When Ag2KPS4 (I-42m, #121) (under biaxial strain of +1% in the (100) plane) is calculated with DFT-PBE, the hole mass (harmonic mean over directions) is 0.726 m_e.

We ran PET-OMAD-S (machine-learned potential) on Mo3Nb2ZrN6 (P3m1, #156) (remark: without LO-TO splitting) and found that its top optical phonon is 599 cm⁻¹.

When Li5V2O6 (Cc) is calculated with DFT (r2SCAN), the largest spin moment on one atom is 1.700 μB.

When cubic potassium niobium oxide (at 6 GPa) is calculated with DFT-PBEsol, the volume is 12.3 Å³ per atom. In experiments on KNbO3 (P4mm) at ambient pressure, the volume is 12.98 Å³/atom (diffraction).

When PtTiS4 (C2/m, #12) is calculated with DFT (r2SCAN), the calculated band gap is 0.45 eV.

We ran WC on InScY2N4 (P4mm, #99) and found that its mean electron mass is 0.21 electron masses.

When ordered Pt2Sn1.5Si1.5 (P-6m2, #187) is calculated with DFT-PBE, the density of states within about 0.2 eV of the Fermi level is 0.334 states/eV per atom.

When ordered Ge0.25Si0.75O2 (C2, #5) (under biaxial strain of -1.6% in the (001) plane) is calculated with MACE-MPA-0 (machine-learned potential), the energy relative to the unstrained cell is 1.362 meV/atom and the mean in-plane stress, positive in tension is -0.876 GPa.

When CoCuSi4 (R-3m) (+3% biaxial strain in the (0001) plane) is calculated with DFT-PBEsol, the volume is 13.9 Å³ per atom.

When WSnNa2O6 (R-3, #148) (under biaxial strain of +1.5% in the (0001) plane) is calculated with mBJ, the calculated smallest direct gap is 3.778 eV.

When CdY2Se4 (Fd-3m, #227) is calculated with PBEsol0, the calculated band gap is 2.06 eV.

When rock-salt niobium(IV) carbide (Fm-3m, #225) is calculated with AM05, the density of states within about 0.2 eV of the Fermi level is 0.359 states/eV per atom, the mean Fermi velocity is 8.240 10⁵ m/s, the shear modulus (Hill average) is 217.5 GPa, the Young's modulus (Hill average) is 531.7 GPa, the elastic constant C11 is 723.7 GPa and the elastic constant C12 is 116.9 GPa. In experiments on it, the shear modulus is 198 GPa (room-temperature experiment of Brown et al. 1966), the Young's modulus is 455 GPa (nanoindentation), the C11 is 620 GPa (rock salt, single crystal) and the C12 is 200 GPa (rock salt, single crystal).

When Ti3Hf2CN4 (R-3m, #166) is calculated with DFT (r2SCAN), the lattice constant a is 3.112 Å, the lattice constant c is 37.67 Å, the density is 8.963 g/cm³ and the mean distance to the nearest neighbour is 2.180 Å.

We ran HSEsol on Bi2SnTe4 (I-4m2, #119) (in the unit cell of GeBi2Te4) and found that its calculated band gap is 0.00 eV.

When Zr3SrBa2O9 (Amm2, #38) is calculated with SevenNet-l3i5 (machine-learned potential), the shear modulus (Hill average) is 61.41 GPa, the Young's modulus (Hill average) is 161.5 GPa, the Poisson's ratio (Hill average) is 0.315, the longitudinal speed of sound in a polycrystal is 6.329 km/s, the transverse speed of sound in a polycrystal is 3.290 km/s and the elastic Debye temperature is 442.3 K.

When HgCu2SiSe4 (I-4, #82) is calculated with DFT-PBE, the energy of formation is -0.27 eV per atom.

We ran PBE+D3(BJ) on SnPbO2 (P4/nmm, #129) (under biaxial strain of +1.6% in the (001) plane) and found that its volume is 19.3 Å³ per atom.

When Mn3Na2P2Cl2 (C2/c, #15) is calculated with DFT-PBEsol, the energy of formation is -0.40 eV per atom.

When ScKO2 (R-3m, #166) (under biaxial strain of +1.6% in the (0001) plane) is calculated with DFT (LDA), the volume is 13.2 Å³ per atom.

When MnSc2GeTe5 (P3m1, #156) is calculated with DFT-PBEsol (remark: doubtful: it includes the strain energy of another functional's geometry), the energy of formation is -0.67 eV per atom.

We ran DFT-PBEsol on NiLa2O4 (Fmmm, #69) and found that its net moment is 0.00 μB per atom.

When FeV7O12F4 (Amm2, #38) is calculated with PBE+U, the volume is 11.1 Å³ per atom.

We ran DFT-PBE on Pb2TiTaO6 (P4/mmm) (+1% uniaxial strain along [100]) (remark: doubtful) and found that its net moment is 0.02 μB per atom.

We ran MACE-MPA-0 (machine-learned potential) on NbBa2ScO6 (P4/mmm, #123) (under biaxial strain of +1.6% in the (001) plane) and found that its energy relative to the unstrained cell is 6.784 meV/atom and its mean in-plane stress, positive in tension is 4.529 GPa.

We ran DFT (LDA) on ScHO2 (Cmc21, #36) (at 6 GPa) (remark: doubtful) and found that its hole mass (harmonic mean over directions) is 1.024 m_e.

We ran SCAN on MoAlB MAB phase (Cmcm) (at 15 GPa) and found that its density of states within about 0.2 eV of the Fermi level is 0.201 states/eV per atom.

When HfTaSe4 (P2/m, #10) is calculated with rev-vdW-DF2, the density is 8.097 g/cm³, the mean distance to the nearest neighbour is 2.623 Å, the lattice constant a is 6.191 Å, the lattice constant b is 3.586 Å, the lattice constant c is 6.237 Å and the β of the conventional cell is 90.06 °.

When B20 manganese silicide (P213, #198) (-1.6% axial strain in the [111] direction) is calculated with DFT (r2SCAN), the density of states within about 0.2 eV of the Fermi level is 0.407 states/eV per atom, the spin polarisation near the Fermi level is -80.85 % and the largest spin moment on one atom is 1.130 μB. Experiment gives unstrained MnSi (cubic B20, P213) an ordered moment of 0.4 μB (for Mn, 0 K).

We ran DFT-PBE on A15 V3Pt (Pm-3n) (+3% biaxial strain in the (110) plane) and found that its density of states within about 0.2 eV of the Fermi level is 1.420 states/eV per atom and its mean in-plane stress, positive in tension is 9.921 GPa.

We ran DFT-PBE on Ga3V (Pm-3n, #223) (remark: not the ground state) and found that its net moment is 0.34 μB per atom.

We ran DFT-PBE on Zn2As2O7 (zinc pyroarsenate) (C2/m, #12) and found that its volume is 12.5 Å³ per atom. As measured, Zn2As2O7 (C2/c) has a volume of 12.13 Å³/atom (240 K, diffraction).

We ran DFT-PBEsol on chalcopyrite CuBS2 and found that its volume is 13.8 Å³ per atom.